Simulation summary

We ran r2SCAN+D4 on monoclinic LaBiOSe<sub>2</sub> (P2<sub>1</sub>/m) and found that its total magnetic moment per atom is 0.0 μB/atom.

We ran r2SCAN+rVV10 on trigonal Si<sub>2</sub>C<sub>8</sub>PO<sub>4</sub>(PO<sub>4</sub>) (P3) and found that its total magnetic moment per atom is 0.0 μB/atom.

We ran rev-vdW-DF2 on MgGe5As2 (P-4m2) and found that its total magnetic moment per atom is 0.0 μB/atom.

When orthorhombic Li<sub>2</sub>CrCl<sub>4</sub> (Cmmm) is calculated with r2SCAN+rVV10, the enthalpy of formation is -1.8 eV atom⁻¹.

We ran r²SCAN on tetragonal CaMn<sub>2</sub>N<sub>2</sub> (P-4m2) and found that its enthalpy of formation is -0.7 eV atom⁻¹.

We ran HSEsol on orthorhombic Mg<sub>2</sub>Zn<sub>2</sub>TeSe<sub>3</sub> (Fmm2) and found that its calculated smallest direct gap is 2.54 eV, its calculated SOC-corrected band gap is 2.37 eV, its density is 4.42 g/cm³ and its signed distance to the hull of all other phases (positive above) is 57 meV/atom.

When orthorhombic Ba<sub>3</sub>Au<sub>4</sub>Se<sub>4</sub>F<sub>2</sub> (Fmmm) is calculated with HSE, the calculated smallest direct gap is 1.75 eV.

When orthorhombic CsAg<sub>2</sub>PS<sub>4</sub> (I222) is calculated with r2SCAN+rVV10, the total magnetic moment per atom is 0.0 μB/atom.

When trigonal CaICl (P-3m1) is calculated with r2SCAN with spin-orbit coupling, the bandgap computed using r2SCAN with SOC is 3.56 eV.

We ran r²SCAN on monoclinic Mn<sub>2</sub>Fe<sub>2</sub>PdZn (Cm) and found that its site magnetic moment (max.) is 3.69 Bohr magnetons, its μ_0M_s is 0.00 T, its absolute value of the spin polarization at E<sub>F</sub> is 0.0 % and its lowest energy among non-FM spin configurations, referenced to FM is -59 meV per magnetic atom.

We ran r2SCAN+rVV10 on orthorhombic BaCu<sub>2</sub>Se<sub>2</sub> (Pnma) and found that its total magnetic moment per atom is 0.0 μB/atom.

We ran PBE0 on orthorhombic MgBeF<sub>4</sub> (Cmcm) and found that its enthalpy of formation is -3.5 eV atom⁻¹.

In the lab, Fe0.5Ni0.5 (alloy, Fm-3m) shows an ordered moment of 2.54 μB (single crystal, for Fe, 300 K, disordered, neutron scattering). In the lab, FeNi (Fm-3m) shows a saturation magnetisation of 1.6 T (300 K, saturation flux density, quasi-static). We ran r²SCAN on rhombohedral FeNi (R-3m) and found that its site magnetic moment (max.) is 2.91 Bohr magnetons, its μ_0M_s is 1.83 T, its absolute value of the spin polarization at E<sub>F</sub> is 71 % and its lowest energy among non-FM spin configurations, referenced to FM is 83 meV per magnetic atom.

When monoclinic Na<sub>4</sub>Mn<sub>4</sub>P<sub>3</sub>N (C2/m) is calculated with r²SCAN, the total magnetic moment per atom is 0.0 μB/atom.

We ran GGA-PBE on trigonal V<sub>7</sub>B<sub>6</sub>S<sub>6</sub> (P-31m) and found that its total magnetic moment per atom is 0.1 μB/atom.

We ran r²SCAN on orthorhombic Ni<sub>5</sub>ZnGa<sub>2</sub> (Pmm2) and found that its volume per atom is 11 Å^3/atom.

We ran r2SCAN+U on monoclinic K<sub>2</sub>FeGaO<sub>4</sub> (Pc) and found that its total magnetic moment per atom is 0.0 μB/atom.

We ran r2SCAN+U on Tl2MoF6 (I4/mmm) and found that its volume per atom is 18 Å^3/atom.

In the lab, NbN (hexagonal epsilon, P63/mmc) shows a shear modulus of 201 GPa (ceramic, 300 K, ultrasonic measurements). In the lab, NbN (ε, hexagonal, P63/mmc) shows a Young's modulus of 480 GPa. We ran GGA-PBE on WC-type NbN (P-6m2) and found that its G-modulus is 212 GPa and its Young's modulus E is 520 GPa.

When monoclinic PdSO<sub>4</sub> (C2/c) is calculated with r²SCAN, the density is 3.95 g/cm³ and the energy of cohesion is 4.13 eV atom⁻¹.

We ran r²SCAN on orthorhombic RbAgO<sub>2</sub> (Cmcm) and found that its density is 4.42 g/cm³, its signed distance to the hull of all other phases (positive above) is -38 meV/atom and its energy of cohesion is 3.08 eV atom⁻¹.

We ran the RPA on the volume (on PBEsol's orbitals) on Na2(N3)F (C2/m) and found that its volume in the random-phase approximation is 13.10 Å^3/atom.

When Ru2ZrIn (Fm-3m) is calculated with GGA-PBE, the volume per atom is 17 Å^3/atom.

When Hg2FeWO6 (P-1) is calculated with r2SCAN+U, the enthalpy of formation is -1.3 eV atom⁻¹.

When orthorhombic Ca<sub>2</sub>LaPt (Pnma) is calculated with GGA-PBE, the total magnetic moment per atom is 0.0 μB/atom.

We ran GGA-PBE on cubic WCr (Pm-3m) and found that its density is 14.13 g/cm³, its energy of cohesion is 6.22 eV atom⁻¹ and its DOS at the Fermi level is 0.61 per eV per atom.

When monoclinic FePS (P2<sub>1</sub>/c) is calculated with r²SCAN, the calculated smallest direct gap is 1.28 eV.

When LiOH (P4/nmm) is measured, the volume is 9.08 Å³/atom (diffraction). We ran optB86b-vdW on tetragonal LiOH (P4<sub>1</sub>22) and found that its volume per atom is 8 Å^3/atom.

When rhombohedral MgCrV<sub>2</sub>O<sub>6</sub> (R3) is calculated with r²SCAN, the total magnetic moment per atom is 0.0 μB/atom.

We ran GGA-PBE on orthorhombic LiBaBi (Pnma) and found that its calculated smallest direct gap is 0.55 eV.

We ran r²SCAN on hexagonal MgCrB<sub>4</sub> (P6/mmm) (no spin) and found that its density is 3.92 g/cm³, its energy of cohesion is 5.20 eV atom⁻¹ and its DOS at the Fermi level is 0.30 per eV per atom.

We ran HSE on orthorhombic La<sub>2</sub>Co<sub>2</sub>O<sub>5</sub> (Ima2) and found that its volume per atom is 14 Å^3/atom.